Calculated properties

Task: estimate the AMSET without the carriers' screening of phonons (r²SCAN's bands fitted to HSE06's, with spin-orbit coupling) result for rhombohedral AgCu$_{3}$O$_{2}$ in R-3m, #166 (temperature: 600, bands: hse06, carriers: holes, doping: 19).
Answer: mobility of holes at 600 K by AMSET 7 cm²/(V s), mobility of holes at 600 K by AMSET along the second-best axis 9 cm²/(V s), share of polar phonons in the pure crystal's scattering of holes at 600 K 89 %, rate at which polar phonons scatter holes in the pure crystal at 600 K 120.0 per ps, mobility with 10¹⁹ holes per cm³ at 600 K by AMSET 6 cm²/(V s) and conductivity with 10¹⁹ holes per cm³ at 600 K by AMSET 9 S/cm

Task: estimate the r2SCAN result for the (01-1) surface of triclinic LiAuGe$_{2}$Cl$_{6}$ in P1, #1.
Answer: surface energy 0.03 J/m²

Task: estimate the r2SCAN result for orthorhombic GaO in Imm2, #44.
Answer: bulk modulus 76 GPa

Task: estimate the Boltzmann equation in PET-OMat, on a structure that the potential relaxed and DFT didn't result for AlCrO3 in R-3 (temperature: 300).
Answer: share of the lattice thermal conductivity that is tunnelling between modes at 300 K by the Boltzmann equation in a learned potential 1.49 %, share of the heat-carrying phonons' scattering that is by four-phonon collisions at 300 K by the Boltzmann equation in a learned potential 2.6 %, free path beyond which half of the heat is carried at 300 K by the Boltzmann equation in a learned potential 58.2 nm, lattice thermal conductivity along a at 300 K by the Boltzmann equation in a learned potential 26.49 W/(m K), lattice thermal conductivity along b at 300 K by the Boltzmann equation in a learned potential 26.49 W/(m K) and lattice thermal conductivity along c at 300 K by the Boltzmann equation in a learned potential 28.41 W/(m K)

Task: estimate the r2SCAN result for rhombohedral NiVO$_{3}$ in R3c, #161 (remark: the magnetic order is undecided).
Answer: magnetisation 0.00 T

Q: What does r2SCAN give for the (111) surface of orthorhombic SnSe in Pnma, #62?
A: The surface energy is 0.27 J/m².

Q: What does Boltzmann equation in PET-MAD, on a structure that the potential relaxed and DFT didn't give for tetragonal Ba$_{4}$Al$_{6}$WO$_{16}$ in I-4m2, #119 (temperature: 300)?
A: The mean lattice thermal conductivity at 300 K by the Boltzmann equation in a learned potential is 1.95 W/(m K), the lattice thermal conductivity in its best direction at 300 K by the Boltzmann equation in a learned potential is 1.98 W/(m K), the lattice thermal conductivity in its worst direction at 300 K by the Boltzmann equation in a learned potential is 1.90 W/(m K), the ratio of the best direction's lattice thermal conductivity to the worst's at 300 K by the Boltzmann equation in a learned potential is 1.04, the mean lattice thermal conductivity with one isotope of each element at 300 K by the Boltzmann equation in a learned potential is 1.96 W/(m K) and the mean width of the phonons, as a share of their frequency, at 300 K by the Boltzmann equation in a learned potential is 7.71 %.

Q: What does r2SCAN give for the (221) surface of orthorhombic LiYB$_{4}$ in Cmmm, #65?
A: The work function is 3.23 eV.

Task: estimate the r²SCAN+rVV10 result for monoclinic As$_{4}$S$_{4}$ in C2/c, #15.
Answer: volume 25.1 Å³ per atom
Experiment gives As4S4 (C2/c) a volume of 25.08 Å³/atom (diffraction).

Q: What does AMSET (r²SCAN's bands fitted to HSE06's, with spin-orbit coupling) give for half-Heusler ZrIrAs (temperature: 300, bands: hse06, carriers: holes, doping: 19)?
A: The mobility of holes at 300 K by AMSET is 201 cm²/(V s), the mobility of holes at 300 K by AMSET along the second-best axis is 201 cm²/(V s), the share of polar phonons in the pure crystal's scattering of holes at 300 K is 93 %, the rate at which polar phonons scatter holes in the pure crystal at 300 K is 17.1 per ps, the mobility with 10¹⁹ holes per cm³ at 300 K by AMSET is 207 cm²/(V s) and the conductivity with 10¹⁹ holes per cm³ at 300 K by AMSET is 332 S/cm.

Task: estimate the r2SCAN result for cubic Ge$_{5}$O$_{6}$ in F-43m, #216.
Answer: net magnetic moment 0.00 μB per atom

Q: What does PBEsol give for cubic Ni$_{2}$ZnIn in Fm-3m, #225?
A: The formation energy is -0.17 eV per atom.

Q: What does r²SCAN+rVV10 give for rhombohedral ZnGaAl$_{2}$ in R-3m, #166?
A: The formation energy is 0.04 eV per atom.

Q: What does G₀W₀@r²SCAN give for Ba4Bi2ScTaO12 in P2/m (gap: G0W0) (remark: may be a smaller cell's indirect gap)?
A: The computed least direct gap by G0W0, before the exciton is 2.10 eV.

Q: What does r²SCAN+D4 give for rhombohedral Sb$_{2}$Te$_{2}$S in R-3m, #166?
A: The density is 5.84 g/cm³.

Q: What does r²SCAN+rVV10 give for FeAsSe in P21/c?
A: The density is 7.48 g/cm³, the energy above competing phases is 30 meV/atom and the cohesive energy is 3.80 eV/atom.
In experiments on it, the density is 7.24 g/cm³ (arsenopyrite type, 298 K, X-ray density).